Simulation summary

| formula | space group | system | functional | cell volume per atom [A^3/atom] | experimental value |
|---|---|---|---|---|---|
| Ga5P3Sb2 | R3m | - | DFT (PBEsol) | 23.3 | - |
| ordered Mg0.5Zn0.5Cu | Fm-3m | - | PET-OMAD-S (machine-learned potential) | 13.4 | - |
| α-N | Pa-3 | at 3 GPa | SevenNet-0+D3(BJ) (machine-learned potential) | 15.1 | - |
| Ga4P2AsSb | P3m1 | -1% uniaxial strain along [1-100] | PET-OMat-S (machine-learned potential) | 23.6 | - |
| ordered SrSn2Te2.5S0.5 | C2/m | - | r2SCAN meta-GGA | 32.9 | - |
| ZrNbV4 | F-43m | - | DFT (PBEsol) | 15.3 | - |
| SrLiP | P-6m2 | - | GAM | 23.0 | - |
| Ca3InO | Pm-3m | at 6 GPa | DFT-LDA | 19.8 | - |
| mitrofanovite Pt3Te4 | - | - | rVV10 | 24.9 | volume 23.21 Å³/atom (diffraction) |
| Cs2PoI6 | I4/m | - | r2SCAN meta-GGA | 48.1 | Cs2PoI6 (Fm-3m): volume 45.52 Å³/atom (diffraction) |
| GaAgZr | P63/mmc | - | HISS | 18.3 | - |
| VScO4 | P2/c | - | DFT (PBEsol) | 10.0 | VScO4 (I41/amd): volume 11.72 Å³/atom (diffraction) |